rock-salt PbTe (Fm-3m): theory against experiment

### Bulk modulus
| source | value | notes |
|---|---|---|
| experiment | 41.1 GPa | single crystal, 303.2 K, from single-crystal elastic constants |
| experiment | 38.9 GPa | NaCl-type, 298 K, X-ray diffraction |
| PBE0 | 42.6 GPa | calculated |
| RPA, on the r2SCAN+rVV10 structure | 45.8 GPa | calculated |
| AM05 | 41.9 GPa | calculated |
| r2SCAN+rVV10, Reuss's bound at 300 K | 41.8 GPa | calculated |
| rVV10 | 40.43 GPa | calculated |
| GGA-PBE | 38.72 GPa | calculated |
| r²SCAN | 42.06 GPa | calculated |
| BEEF-vdW | 36 GPa | calculated |
| RPBE | 34 GPa | calculated |
| LDA | 49 GPa | calculated |
| optB88-vdW | 40.9 GPa | calculated |
| PET-OMat-S (machine-learned potential) | 37.15 GPa | calculated |
| GGA-PBEsol | 45.03 GPa | calculated |
| r2SCAN+D3 | 43.5 GPa | calculated |

### Lattice constant a
| source | value | notes |
|---|---|---|
| experiment | 6.454 Å | fcc, 298 K |
| experiment | 6.462 Å | 298 K |
| experiment | 6.46 Å | cubic, 298 K |
| r2SCAN0 | 6.511 Å | calculated |
| OFR2 | 6.457 Å | calculated |
| optB86b-vdW | 6.505 Å | calculated |
| r2SCAN+rVV10 | 6.492 Å | calculated |
| r2SCAN+D3 | 6.493 Å | calculated |
| HSE | 6.517 Å | calculated |
| SCAN | 6.494 Å | calculated |
| PBE0 | 6.515 Å | calculated |
| HSE06+D3 | 6.394 Å | calculated |
| GGA-PBE | 6.567 Å | calculated |
| GGA-PBEsol | 6.442 Å | calculated |
| RPBE | 6.655 Å | calculated |
| r²SCAN | 6.536 Å | calculated |
| LDA | 6.38 Å | calculated |

### Longitudinal speed of sound
| source | value | notes |
|---|---|---|
| experiment | 2910 m/s, or 2.91 km/s | 300 K, ultrasonic pulse-echo |
| rev-vdW-DF2 | 3.06 km/s | calculated |
| GGA-PBEsol | 3.129 km/s | calculated |
| PET-MAD-S 1.6 (machine-learned potential) | 2.87 km/s | calculated |
| revPBE | 2.92 km/s | calculated |
| vdW-DF-cx | 3.11 km/s | calculated |
| GGA-PBE | 3.003 km/s | calculated |
| SevenNet-l3i5 (machine-learned potential) | 2.938 km/s | calculated |
| revTPSS | 3.04 km/s | calculated |
| BLYP | 2.88 km/s | calculated |
| r²SCAN | 3.111 km/s | calculated |
| vdW-DF2 | 2.9 km/s | calculated |
| SevenNet-0 (machine-learned potential) | 2.902 km/s | calculated |
| OFR2 | 3.13 km/s | calculated |
| LDA | 3.215 km/s | calculated |

### C12
| source | value | notes |
|---|---|---|
| experiment | 7 GPa | single crystal, 300 K |
| experiment | 7.7 GPa | 300 K |
| experiment | 7.64 GPa | altaite, 298 K |
| optB86b-vdW | 3.5 GPa | calculated |
| BLYP | 7.5 GPa | calculated |
| r²SCAN | 6.41 GPa | calculated |
| PET-MAD-S 1.6 (machine-learned potential) | 5.57 GPa | calculated |
| LDA | 4.22 GPa | calculated |
| B3LYP | 8.3 GPa | calculated |
| revPBE | 5.6 GPa | calculated |
| RPBE | 5.67 GPa | calculated |
| HSE | 5.3 GPa | calculated |
| PBE0 | 5.7 GPa | calculated |
| rSCAN | 5.94 GPa | calculated |
| r2SCAN+rVV10 | 5.08 GPa | calculated |
| revTPSS | 3.1 GPa | calculated |
| GGA-PBEsol | 4.38 GPa | calculated |

### Pressure slope of the gap
| source | value | notes |
|---|---|---|
| experiment | -70 meV/GPa | - |
| experiment | -74 meV/GPa | conduction minimum at L |
| r2SCAN+rVV10 | -48.5 meV/GPa | calculated |

### Lattice thermal conductivity at 300 K
| source | value | notes |
|---|---|---|
| experiment | 0.022 W/(cm K), or 2.2 W/(m K) | thermal conductivity, B1 |
| experiment | 2.3 W/(m K) | thermal conductivity, NaCl type, 298 K, approximate |
| experiment | 2.5 W/(m K) | thermal conductivity, 300 K |
| experiment | 2 W/(m K) | thermal conductivity, 300 K |
| Boltzmann equation in PBEsol | 2.43 W/(m K) | calculated |
| Boltzmann equation in r2SCAN+rVV10 | 1.77 W/(m K) | calculated |
| GGA-PBEsol | 2.551 W/(m K) | calculated |
| r2SCAN+rVV10 | 1.8 W/(m K) | calculated |
| Boltzmann equation in PET-OMAD, on a structure that the potential relaxed and DFT didn't, by the Boltzmann equation in a learned potential | 2.57 W/(m K) | calculated |